Computed values

Calculations on an Al substitutional on Si (3-fold site) in Hf3Ni2Si4 (#12) (1 in 12) with LDA (remark: doubtful: it includes the strain energy of another functional's geometry) yield an energy of substitution of 0.75 eV.

Calculations on a neutral Zr vacancy (site 3 of 3) in Zr3S4Te2 (P3m1) (36-atom cell, from the pure elements) with TM (remark: doubtful: it includes the strain energy of another functional's geometry) yield a formation enthalpy of 4.78 eV.

Calculations on a N substitutional on O in strontium zincate (SrZnO2) (#166) (1 in 14) with PBEsol yield an energy of substitution of 5.13 eV.

Calculations on the (100) surface of Y5Sn3 (I4/mcm) (11.9 Å film) with HSE06 yield a theoretical band-gap energy of 0.00 eV.

Calculations on a (11-20) slab of MgCd2HgTe4 (about 9 Å thick, with S for the outermost Te) with BEEF-vdW yield an E_vac − E_VBM of 5.72 eV.

Calculations on the (100) face of CrB-type niobium monoboride (8.2 Å film) with optB88-vdW (remark: doubtful: it includes the strain energy of another functional's geometry) yield a surface formation energy of 3.92 J/m².

Calculations on FeBiSbF8 (#8) with PBEsol yield a V/N of 14.4 Å3/atom.

Calculations on a Sc substitutional on Ca in SrCa2Zn9 (#12) (1 in 6) with r²SCAN+D3(BJ)-ATM yield an electronic DOS in a window of about ±0.4 eV centered on the Fermi energy of 0.401 states/eV per atom.

With PBEsol, we obtain for a Rh substitutional on Mg in spinel dimagnesium silicate (1 in 8) a net spin magnetization integrated over the cell of 1 Bohr magnetons and a maximum atom-resolved spin moment of 0.699 Bohr magnetons.

With r²SCAN+D3(BJ), we obtain for Mg substituting for Ca (site 2 of 2) in two-layer pseudowollastonite (CaSiO3) (C2/c) (1 in 6) an energy of substitution of 1.95 eV.

With OFR2, we obtain for TiCu3AgAl (#38) an electronic DOS in a window of about ±0.4 eV centered on the Fermi energy of 0.341 states/eV per atom.

Calculations on P substituting for O in AsOF (P21/c) (12.5% P) with DD-r²SCANH (remark: doubtful) yield a theoretical max. energy gap near EF of 3.999 eV.

As measured, undoped PbO2 (β, P42/mnm) has an optical gap of 1.7 eV. Calculations on a Mg substitutional on Pb in scrutinyite (lead(IV) oxide) (12.5% Mg) with B3PW91 (remark: doubtful: the moment doesn't fit the electron count, so bands are partly filled on this k-mesh) yield a theoretical max. energy gap near EF of 0.237 eV, a theoretical occupied-unoccupied gap of 0.000 eV, a net spin magnetization integrated over the cell of 2.25 Bohr magnetons and a maximum atom-resolved spin moment of 0.451 Bohr magnetons.

Calculations on a F substitutional on O (site 3 of 3) in copper(II) titanate (CuTiO3) (#2) (1 in 18) with r²SCAN+D3(BJ) yield a theoretical max. energy gap near EF of 1.042 eV and a theoretical occupied-unoccupied gap of 0.000 eV.

Calculations on a (110) slab of Ti3Fe2Pd (about 8 Å thick (on the ordered crystal's own axes), with Co for the outermost Fe) with PBEsol yield a mean nearest-neighbor separation of 2.470 Å, a height difference Δz between the highest and lowest atoms of 6.383 Å and a nearest-neighbour separation between a substitutional atom and the host film of 2.366 Å.

With HLE17, we obtain for Hf4NbC2N3 (C2/m) an electronic DOS in a window of about ±0.4 eV centered on the Fermi energy of 0.310 states/eV per atom.

With optB88-vdW, we obtain for a nanosheet of MoSTe (#44) (1 layer) an E_vac − E_VBM of 5.26 eV.

Experimentally, MnB2 (P6/mmm) has an ordered moment of 2.6 μB (for Mn, by neutron diffraction). Calculations on AlB2-type MnB2 (P6/mmm) with LDA yield an electronic DOS in a window of about ±0.4 eV centered on the Fermi energy of 0.237 states/eV per atom and a maximum atom-resolved spin moment of 2.641 Bohr magnetons.

With rVV10, we obtain for a nanosheet of hafnium disulphide (HfS2) (#166) (2 layers) an E_vac − E_VBM of 6.52 eV.

With PBEsol+DMFT, we obtain for Si substituting for Ge in CoAlGe (P4/nmm) (1 in 8) a largest lasting magnetic moment of any d shell in the paramagnetic regime of 0.264 Bohr magnetons and a maximum equal-time d-shell moment of 1.352 Bohr magnetons.

With mBEEF, we obtain for a nanosheet of Zr2SSe3 (#31) (1 layer) (remark: doubtful: it includes the strain energy of another functional's geometry) a formation enthalpy of -1.51 eV/atom.

Calculations on the (010) face of Ti3MoCo2Si3 (#38) (16.1 Å film) with HSE06 (remark: doubtful: it includes the strain energy of another functional's geometry) yield a surface formation energy of 2.83 J/m².

With HSE06, we obtain for the (100) surface of MgNiP (P4/nmm) (9.4 Å film) a theoretical band-gap energy of 0.00 eV.

Calculations on a Sc substitutional on vanadium in 1T-vanadium(IV) selenide (#164) (1 in 9) with rVV10 yield an energy of substitution of -1.70 eV.